DFT results

At the MS2 level, CsCuZrS3 (space group Cmcm, No. 63) shows a length of lattice vector a of 3.771 Å, a lattice parameter b of 15.547 Å and a c lattice constant of 9.791 Å. In the lab, CsCuZrS3 (Cmcm) shows a = 3.781 Å (single crystal, 293 K, single-crystal X-ray diffraction, on the paper's own axes).
According to r2SCAN0, K3NaSn3Se8 (space group P4/nbm, No. 125) has a volume of 30.9 Å³/atom.
At the BLYP level, SrGa2O4 (space group P21/c) shows an enthalpy of formation of -2.30 eV/atom.
According to LAK, cubic KNbO3 has a volume of 13.0 Å³/atom. When KNbO3 (P4mm) is measured, the volume is 12.98 Å³/atom (diffraction).
At the GLLB-SC level, AlSb (geometry: r2SCAN-rVV10) shows a calculated E_g of 2.03 eV. In experiments on it, the band gap is 1.58 eV (indirect).
At the an optimally tuned hybrid with spin-orbit coupling level, zinc-blende ZnSe (space group F-43m) (on the r2SCAN structure) shows a calculated E_g of 2.83 eV. Experimentally, it has a band gap of 2.7 eV (bulk).
According to optB88-vdW, rutile GeO2 (space group P42/mnm) has a c33 of 507 GPa, a c44 of 136 GPa and a c66 of 236 GPa. In the lab, it shows a C33 of 599.4 GPa (rutile structure, 298 K), a C44 of 161.5 GPa (rutile structure, 298 K) and a C66 of 258.4 GPa (single crystal, ultrasonics).
At the r2SCAN0 level, Sr2(VO)3(SeO3)5 (space group Pnma, No. 62) shows an enthalpy of formation of -1.91 eV/atom.
According to BLYP, NaI (space group Fm-3m, No. 225) (remark: of the electrons alone, at long wavelengths) has a RI of 1.78 and a Δn of 0.000. As measured, it has a refractive index of 1.7745 (at 589 nm, 298 K).
According to LDA, BiTeCl (space group P6_3mc, No. 186) has a volume of 30.8 Å³/atom.
According to BLYP, D023 HfAl3 (space group I4/mmm, No. 139) has a length of lattice vector a of 4.037 Å and a c lattice constant of 17.433 Å. Experiment gives it a = 3.89 Å (TiAl3 type (DO22), high-temperature form).
According to r2SCANh, BiCuOSe (space group P4/nmm) has a B_0 of 90 GPa. Experimentally, it has a bulk modulus of 83 GPa (powder, synchrotron XRD in diamond anvil cell).
According to optB88-vdW, NbNi3 (space group Pmmn) has an enthalpy of formation of -0.33 eV/atom. Experimentally, NbNi3 (Pmmn) has a formation enthalpy of -127.2 kJ/mol (powder, calorimetry).
At the r2SCAN0 level, Ta3N5 (space group Cmcm) shows an enthalpy of formation of -1.32 eV/atom. In the lab, it shows a formation enthalpy of -849.8 kJ/mol, or -1.101 eV/atom (powder, high-temperature oxide melt drop solution calorimetry).
At the r2SCAN level, Ba2TiGe2O8 (space group Cmm2, No. 35) (remark: of the electrons alone, at long wavelengths) shows a RI of 1.81 and a Δn of 0.0338.
According to evGW0, rock-salt NaBr (geometry: r2SCAN-rVV10) has a calculated E_g of 7.63 eV. Experiment gives it a band gap of 7.5 eV (rock-salt, approximate).
At the vdW-DF3-opt2 level, Ag shows an effective isotropic shear modulus μ of 30.9 GPa, a Young's modulus (isotropic average) of 84.6 GPa, an orientation-averaged Poisson's ratio of 0.367, a c11 of 128 GPa, a c12 of 95.3 GPa and a c13 of 95.3 GPa. In the lab, Ag (Fm-3m) shows a shear modulus of 30.3 GPa (293 K, isotropic aggregate), a Young's modulus of 78 GPa (approximate), a Poisson's ratio of 0.37 (fcc), a C11 of 124 GPa (single crystal, 300 K) and a C12 of 93 GPa (single crystal, 300 K).
At the RPBE level, Na2O2 (space group P-62m, No. 189) shows a volume of 13.7 Å³/atom. In experiments on it, the volume is 12.40 Å³/atom (diffraction).
At the optB86b-vdW level, K2Ca(CO3)2 (space group R-3m) shows an enthalpy of formation of -2.16 eV/atom.
At the PBEsol level, B2 CsBr (remark: of the electrons alone, at long wavelengths) shows a RI of 1.79 and a Δn of 0.000. In experiments on CsBr (Pm-3m), the refractive index is 1.66 (typical value).
According to B3LYP, Sm2Mn3Sb4S12 (space group C2/m, No. 12) has a volume of 24.2 Å³/atom. Measurements on it find a volume of 22.05 Å³/atom (293 K, diffraction).
At the PBE0 level, orthorhombic CuGeO3 (space group Pmma) shows a volume of 13.1 Å³/atom. Measurements on it find a volume of 11.98 Å³/atom (diffraction).
At the revPBE+D3 level, MgCu2-type YFe2 shows an Y spin moment of 0.31 μB and a Fe spin moment of 1.84 μB. In the lab, YFe2 (Fd-3m) shows an ordered moment of 1.77 μB (MgCu2 type, for Fe).
According to CAM-B3LYP, Na3WO4Cl (space group P4/nmm, No. 129) (at the r²SCAN equilibrium geometry) has a calculated E_g (direct) of 9.36 eV.
At the G0W0@r2SCAN, plus r2SCAN's shift by spin-orbit coupling level, Cs2HgSe2 (space group Pbam, No. 55) (geometry: r2SCAN-rVV10) shows a calculated E_g of 3.65 eV. Experimentally, it has an optical gap of 3.0 eV (at an unstated temperature, by diffuse reflectance, on a powder).
According to revTPSS, α-CoI2 (space group P-3m1) (remark: it relaxed far from the starting structure) has a volume of 38.5 Å³/atom.
At the HSE06 level, ZrSiO4 (space group I41/amd) shows a high-frequency relative permittivity of 3.68. As measured, ZrSiO4 (I41/amd) has an electronic permittivity of 3.84 (zircon, at optical frequencies, approximate).
According to HSE06 with spin-orbit coupling, SrCrO4 (space group P21/c) (on the r2SCAN structure) has a calculated E_g of 4.28 eV. As measured, it has a band gap of 2.44 eV (powder, UV-visible diffuse reflectance).
According to HSE06, D023 ZrAl3 has an enthalpy of formation of -0.56 eV/atom. Experimentally, it has a formation enthalpy of -206.4 kJ/mol (D023 tetragonal (tI16), 298 K, solution calorimetry in liquid Al).
According to vdW-DF2, honeycomb Li2IrO3 has an effective isotropic shear modulus μ of 46.5 GPa, a Young's modulus (isotropic average) of 122 GPa, an orientation-averaged Poisson's ratio of 0.311, a c11 of 202 GPa, a c12 of 78.0 GPa and a c13 of 66.3 GPa.
According to LDA, L12 FePd3 (space group Pm-3m, No. 221) has a length of lattice vector a of 3.788 Å. When it is measured, a = 3.854 Å (AuCu3 type, 298 K, ordered, long-time annealed, before hydrogen uptake, X-ray powder diffraction).
According to SCAN, dimorphite (As4S3) has a B_0 of 7 GPa. Measurements on it find a bulk modulus of 17 GPa (dimorphite, static compression).